Computed values

| formula | space group | theory | remark | mean atomic volume [Å³/atom] | experiment |
|---|---|---|---|---|---|
| Mo2As3 | C2/m | PET-OMat-S (machine-learned potential) | - | 17.6 | - |
| AsSnTe3 | P2_1/m, #11 | PBEsol | - | 30.3 | - |
| ordered Ge0.5Si2.5C | P3m1, #156 | PET-OMAD-S (machine-learned potential) | - | 14.8 | - |
| HfLaPt2Sc | F222, #22 | PET-OMat-S (machine-learned potential) | - | 23.2 | - |
| Sr3CaAl4O10 | P1 | rigid-ion Morse (force field) | - | 12.3 | - |
| AgAuN2O6 | P2 | SCAN+rVV10 | doubtful: it relaxed to a cell whose proportions differ from the given one's by over 8% | 12.9 | - |
| GeNi4Y | Cmmm, #65 | PET-OMat-S (machine-learned potential) | - | 14.0 | - |
| CoGa2Zr | Cmcm, #63 | r2SCAN | - | 15.2 | - |
| HfGeO4 | P4/nbm | PBEsol | - | 10.1 | HfGeO4 (I41/a): volume 10.34 Å³/atom (diffraction) |
| Mg2BrI3 | Pm | r2SCAN+D3(BJ) | - | 32.7 | - |
| AlO6ScY2 | R-3, #148 | MACE-MPA-0 (machine-learned potential) | - | 11.7 | - |
| Ga6S2SeTe3 | Cm, #8 | rVV10 | - | 28.0 | - |
| Ni2Co5CuAl8 | Amm2 | EAM (force field) | - | 13.2 | - |
| PSeTi | Immm, #71 | PET-OMAD-S (machine-learned potential) | - | 16.1 | - |
| ordered Cd0.5Hg0.5Se | Cm, #8 | SG4 | - | 28.6 | - |
| HfS3Se3TiZr | R3, #146 | LDA | - | 20.8 | - |
| CuLi2Sn2 | I4_1/amd, #141 | r2SCAN+SOC | - | 18.8 | - |
| KScTe2 | Cmcm | PET-OMat-S (machine-learned potential) | - | 33.1 | - |
| At2Br | C2, #5 | rVV10 | - | 41.9 | - |
| AlC4HfTa2 | P1, #1 | N12 | - | 10.7 | - |
| ordered Hf0.5Zr0.5SnS4 | C2/m, #12 | r2SCAN | - | 23.7 | - |
| PdV | P4/nmm, #129 | r2SCAN | - | 14.1 | - |
| Cu4PdPt3 | Im-3m, #229 | EAM (force field) | - | 12.6 | - |
| Ni6Pt | R-3, #148 | r2SCAN | - | 11.3 | - |